DFT results

r²SCAN predicts that RuTiYO6 (space group #12) has an average volume per atom of 12.2 Å³ per atom.
Experimentally, GaAs (F-43m) has a volume of 22.59 Å³/atom (diffraction). r²SCAN gives wurtzite GaAs (space group P63mc) an average volume per atom of 22.8 Å³ per atom.
r2SCAN+rVV10 predicts that InPS (space group #62) has an average volume per atom of 23.0 Å³ per atom.
r2SCAN+rVV10 predicts that TiZr2S3Cl3 (space group #11) has an average volume per atom of 22.5 Å³ per atom.